DFT-PBEsol run on K₂GeCl₆ (I4/m, #87) finished: lowest Γ-point phonon frequency excluding acoustic modes (imaginary reported as negative) = 25.54 1/cm, mean electronic dielectric constant ε_∞ = 3.056, direction-averaged n(0) = 1.748
MACE-MPA-0+D3(BJ) (machine-learned potential) run on Ba₃Lu₄O₉ (R32, #155) finished: lowest Γ-point phonon frequency excluding acoustic modes (imaginary reported as negative) = 21.51 1/cm
MACE-MPA-0 (machine-learned potential) run on palladium monotelluride (R3m, #160) finished: lowest Γ-point phonon frequency excluding acoustic modes (imaginary reported as negative) = 57.60 1/cm
hybrid DFT (HSE06) run on SrMgAg₂In₂ (P3̄m1, #164), +4.5% shear deformation between [11̄00] and [0001] finished: lowest Γ-point phonon frequency excluding acoustic modes (imaginary reported as negative) = 45.88 1/cm
r2SCAN+rVV10 run on PtSe₆Br₂ (P1̄, #2) finished: lowest Γ-point phonon frequency excluding acoustic modes (imaginary reported as negative) = 51.10 1/cm
DFT (r2SCAN) run on La3Se2SF3 (R32) finished: lowest Γ-point phonon frequency excluding acoustic modes (imaginary reported as negative) = 94.70 1/cm, mean electronic dielectric constant ε_∞ = 5.609, direction-averaged n(0) = 2.368
DFT (r2SCAN) run on Cd5SSe3Te (R3m) finished: lowest Γ-point phonon frequency excluding acoustic modes (imaginary reported as negative) = 22.01 1/cm, lattice thermal conductivity (κ_xx + κ_yy + κ_zz)/3 at 300 K = 4.599 W/m-K, κ_lat ⊥ c at 300 K = 4.800 W/m-K, average lattice thermal conductivity of the isotopically pure crystal at 300 K = 4.668 W/m-K
DFT (LDA) run on TiRhCuSn (F4̄3m, #216) finished: lowest Γ-point phonon frequency excluding acoustic modes (imaginary reported as negative) = 109.2 1/cm
DFT-PBEsol run on strontium aluminum niobate (Fm3̄m, #225), (110)-plane biaxial strain: +1%, cell clamped out of plane finished: lowest Γ-point phonon frequency excluding acoustic modes (imaginary reported as negative) = -45.85 1/cm, mean electronic dielectric constant ε_∞ = 4.640, direction-averaged n(0) = 2.154
HISS run on PdNi2Al (P4/mmm) (remark: doubtful: the cell isn't fully relaxed) finished: lowest Γ-point phonon frequency excluding acoustic modes (imaginary reported as negative) = 155.5 1/cm
PBEsol+D3(BJ)-ATM run on CsRbTe (P4/nmm, #129), +1.5% biaxial strain parallel to (001) finished: lowest Γ-point phonon frequency excluding acoustic modes (imaginary reported as negative) = 40.60 1/cm, mean electronic dielectric constant ε_∞ = 3.655, direction-averaged n(0) = 1.912, extraordinary minus ordinary refractive index = -0.004
DFT (r2SCAN) run on Mg3HgTe4 (P-43m) finished: lowest Γ-point phonon frequency excluding acoustic modes (imaginary reported as negative) = 33.09 1/cm
PET-OMat-S (machine-learned potential) run on YNiGe (P63/mmc) finished: lowest Γ-point phonon frequency excluding acoustic modes (imaginary reported as negative) = -31.31 1/cm
rVV10 run on LiScBr₄ (P2/m, #10) finished: lowest Γ-point phonon frequency excluding acoustic modes (imaginary reported as negative) = 65.78 1/cm
DFT (r2SCAN) run on magnesium tungsten oxide (I4₁/a, #88) finished: lowest Γ-point phonon frequency excluding acoustic modes (imaginary reported as negative) = 84.49 1/cm, mean electronic dielectric constant ε_∞ = 3.994, direction-averaged n(0) = 1.998; vs expt.: MgWO4 (P2/c): refractive index 2.016 (at 1064 nm, middle principal value, prisms)
DFT (r2SCAN) run on Sr2NaO2Br (R-3m) finished: lowest Γ-point phonon frequency excluding acoustic modes (imaginary reported as negative) = 38.12 1/cm, mean electronic dielectric constant ε_∞ = 3.128, direction-averaged n(0) = 1.769, extraordinary minus ordinary refractive index = -0.069